Simulation summary

As measured, unstrained GaPO4 (P3121) has a = 4.873, c = 11.032 Å (173 K, diffraction). As measured, unstrained GaPO4 (trigonal, P3121) has a density of 3.567 g/cm³. Within DFT-LDA, berlinite-type gallium orthophosphate (+1.2% biaxial strain in the (0001) plane) is found to have a cell length a of 4.889 Å, a c-axis lattice parameter of 10.90 Å, a theoretical density of 3.635 g cm⁻³, a ⟨dNN⟩ of 1.580 Å, a minimum distance from Ga to its nearest neighbors of 1.806 Å and a distance from Ga to its farthest first-shell neighbor of 1.818 Å.

Within GGA-PBEsol, MnNi (Amm2, orthorhombic) (at 10 GPa) is found to have a cell length a of 3.956 Å, a length of lattice vector b of 2.457 Å, a c-axis lattice parameter of 4.205 Å, a theoretical density of 9.232 g cm⁻³, a ⟨dNN⟩ of 2.429 Å and a minimum distance from Mn to its nearest neighbors of 2.429 Å.

Within GGA-PBE, MgO6ReSr2 (Fm-3m, cubic) (at 5 GPa) is found to have a cell length a of 7.880 Å, a theoretical density of 6.539 g cm⁻³, a ⟨dNN⟩ of 2.105 Å, a minimum distance from Re to its nearest neighbors of 1.923 Å, a distance from Re to its farthest first-shell neighbor of 1.923 Å and a volume change of -3.433 %.

Within GGA-PBE, Ge2SeSn4Te5 (P3m1, trigonal) (-1.5% biaxial strain in the (0001) plane) is found to have a cell length a of 4.303 Å, a c-axis lattice parameter of 22.54 Å, a theoretical density of 6.144 g cm⁻³, a ⟨dNN⟩ of 2.954 Å, a minimum distance from Sn to its nearest neighbors of 2.878 Å and a distance from Sn to its farthest first-shell neighbor of 3.375 Å.

ordered Sc0.5In0.5N (C2/m, monoclinic) was studied in DFT-LDA, where its cell length a equals 13.99 Å, its length of lattice vector b equals 3.223 Å, its c-axis lattice parameter equals 6.352 Å, its theoretical density equals 6.721 g cm⁻³, its ⟨dNN⟩ equals 2.229 Å and its β angle of the conventional unit cell equals 103.6 °.

ordered Sn0.625Si0.375 (Cm, monoclinic) was studied in r²SCAN, where its cell length a equals 16.14 Å, its length of lattice vector b equals 4.329 Å, its c-axis lattice parameter equals 7.510 Å, its theoretical density equals 4.838 g cm⁻³, its ⟨dNN⟩ equals 2.632 Å and its β angle of the conventional unit cell equals 117.6 °.

In experiments on WO3 (P21/c), a = 7.297, b = 7.528, c = 7.68 Å (monoclinic, powder, P21/n setting, XRD Rietveld refinement, on the paper's own axes) and the density is 7.16 g/cm³ (specific gravity). Within GGA-PBEsol, gamma-tungsten(VI) oxide is found to have a cell length a of 7.619 Å, a length of lattice vector b of 7.500 Å, a c-axis lattice parameter of 7.699 Å, a theoretical density of 7.002 g cm⁻³, a ⟨dNN⟩ of 1.809 Å and a β angle of the conventional unit cell of 90.37 °.

In experiments on TiZn (Pm-3m), a = 3.146 Å (B2 (CsCl type)). B2 TiZn (Pm-3m) was studied in GGA-PBE, where its cell length a equals 3.145 Å, its theoretical density equals 6.043 g cm⁻³ and its ⟨dNN⟩ equals 2.724 Å.

As measured, ZnWO4 (P2/c) has a = 4.698, b = 5.722, c = 4.928 Å (powder XRD, on the paper's own axes). As measured, unstrained ZnWO4 (P2/c) has a density of 7.87 g/cm³. ZnWO4 (P2/c) (+1% biaxial strain in the (001) plane) was studied in GGA-PBE, where its cell length a equals 4.786 Å, its length of lattice vector b equals 5.877 Å, its c-axis lattice parameter equals 4.940 Å, its theoretical density equals 7.489 g cm⁻³, its ⟨dNN⟩ equals 1.894 Å and its minimum distance from W to its nearest neighbors equals 1.814 Å.

Within GGA-PBEsol, ordered Mg0.5Zn0.5Bi2O6 (Pm, monoclinic) (+1.6% biaxial strain in the (001) plane) is found to have a cell length a of 5.430 Å, a length of lattice vector b of 7.979 Å, a c-axis lattice parameter of 5.660 Å, a theoretical density of 7.568 g cm⁻³, a ⟨dNN⟩ of 2.092 Å and a minimum distance from Bi to its nearest neighbors of 2.075 Å.

Experiment gives In3La (Pm-3m) a = 4.739 Å. Within GGA-PBEsol, In3La (Pm-3m, cubic) is found to have a cell length a of 4.705 Å, a theoretical density of 7.704 g cm⁻³ and a ⟨dNN⟩ of 3.327 Å.

As measured, CuP2 (P21/c) has a = 5.8, b = 4.806, c = 7.526 Å (X-ray diffraction, on the paper's own axes). As measured, unstrained CuP2 (CuP2 type, P21/c) has a density of 4.2 g/cm³ (298 K). Within GGA-PBEsol, copper diphosphide (P2_1/c, monoclinic) (+0.8% uniaxial strain along [010]) is found to have a cell length a of 5.723 Å, a length of lattice vector b of 4.802 Å, a c-axis lattice parameter of 7.409 Å, a theoretical density of 4.440 g cm⁻³, a ⟨dNN⟩ of 2.211 Å and a minimum distance from Cu to its nearest neighbors of 2.237 Å.

Within r²SCAN, GePdPtSi (Pm, monoclinic) (+1.6% uniaxial strain along [100]) is found to have a cell length a of 5.763 Å, a length of lattice vector b of 3.571 Å, a c-axis lattice parameter of 6.113 Å, a theoretical density of 10.62 g cm⁻³, a ⟨dNN⟩ of 2.452 Å and a minimum distance from Ge to its nearest neighbors of 2.502 Å.

Within GGA-PBEsol, CaSi2Tl2 (P4mm, tetragonal) (-1% biaxial strain in the (110) plane) is found to have a cell length a of 4.476 Å, a c-axis lattice parameter of 7.023 Å, a theoretical density of 5.960 g cm⁻³, a ⟨dNN⟩ of 2.820 Å, a minimum distance from Si to its nearest neighbors of 2.734 Å and a distance from Si to its farthest first-shell neighbor of 3.243 Å.

In the lab, O5STi (Pnma) shows a = 10.953, b = 5.152, c = 6.426 Å (298 K, diffraction, on the paper's own axes). In the lab, unstrained O5STi (orthorhombic, Pmn21) shows a density of 2.96 g/cm³. O5STi (Pnma, orthorhombic) (+1% uniaxial strain along [010]) was studied in GGA-PBEsol, where its cell length a equals 11.09 Å, its length of lattice vector b equals 5.307 Å, its c-axis lattice parameter equals 6.568 Å, its theoretical density equals 2.748 g cm⁻³, its ⟨dNN⟩ equals 1.562 Å and its minimum distance from O to its nearest neighbors equals 1.463 Å.

A 2D form of ordered BiSbSe0.5STe1.5 was studied in GGA-PBE, where its cell length a equals 4.221 Å, its length of lattice vector b equals 7.297 Å, its ⟨dNN⟩ equals 2.840 Å and its thickness between the outermost atoms equals 7.397 Å.

S10Ta3V (P4mm, tetragonal) (at 1 GPa) was studied in GGA-PBE, where its cell length a equals 6.400 Å, its c-axis lattice parameter equals 11.16 Å, its theoretical density equals 3.321 g cm⁻³, its ⟨dNN⟩ equals 2.279 Å, its minimum distance from Ta to its nearest neighbors equals 2.223 Å and its distance from Ta to its farthest first-shell neighbor equals 2.353 Å.

AuNiPdSn (P3m1, trigonal) (-2.4% biaxial strain in the (11-20) plane) was studied in GGA-PBEsol, where its cell length a equals 3.957 Å, its c-axis lattice parameter equals 5.010 Å, its theoretical density equals 11.41 g cm⁻³, its ⟨dNN⟩ equals 2.489 Å, its distance from Ni to its farthest first-shell neighbor equals 2.533 Å and its relative change in the (11-20) interplanar spacing equals 3.851 %.

CuAu-type In0.5Ga0.5P (-1.5% biaxial strain in the (001) plane) was studied in GGA-PBE, where its cell length a equals 3.980 Å, its c-axis lattice parameter equals 5.846 Å, its theoretical density equals 4.420 g cm⁻³, its ⟨dNN⟩ equals 2.435 Å, its minimum distance from Ga to its nearest neighbors equals 2.399 Å and its distance from Ga to its farthest first-shell neighbor equals 2.399 Å.

ordered Cd0.25Hg0.25Zn0.5Se (P3m1, trigonal) was studied in GGA-PBE, where its cell length a equals 4.218 Å, its c-axis lattice parameter equals 13.94 Å, its theoretical density equals 5.870 g cm⁻³, its ⟨dNN⟩ equals 2.543 Å, its minimum distance from Hg to its nearest neighbors equals 2.670 Å and its distance from Hg to its farthest first-shell neighbor equals 2.679 Å.

Within GGA-PBEsol, HfMoWTiO8 (Pm) is found to have a cell length a of 4.777 Å, a length of lattice vector b of 2.970 Å, a c-axis lattice parameter of 9.584 Å, a theoretical density of 7.747 g cm⁻³, a ⟨dNN⟩ of 1.976 Å and a β angle of the conventional unit cell of 91.36 °.

Within GGA-PBE, CN4TaW4 (P-6m2, hexagonal) (+3% biaxial strain in the (0001) plane) is found to have a cell length a of 2.992 Å, a c-axis lattice parameter of 14.13 Å, a theoretical density of 14.92 g cm⁻³, a ⟨dNN⟩ of 2.222 Å, a minimum distance from Ta to its nearest neighbors of 2.249 Å and a distance from Ta to its farthest first-shell neighbor of 2.249 Å.

Within GGA-PBE, Al2C6Cr3Ta5 (P3m1, trigonal) (+3% biaxial strain in the (0001) plane) is found to have a cell length a of 3.175 Å, a c-axis lattice parameter of 22.74 Å, a theoretical density of 9.925 g cm⁻³, a ⟨dNN⟩ of 2.242 Å, a minimum distance from Cr to its nearest neighbors of 2.106 Å and a distance from Cr to its farthest first-shell neighbor of 2.190 Å.

Within r²SCAN+rVV10, CdPbO2 (P4mm) (at 1 GPa) is found to have a cell length a of 4.218 Å, a c-axis lattice parameter of 3.773 Å, a theoretical density of 8.695 g cm⁻³, a ⟨dNN⟩ of 2.249 Å and an avg. NN distance at the Pb site (4 neighbors) of 2.383 Å.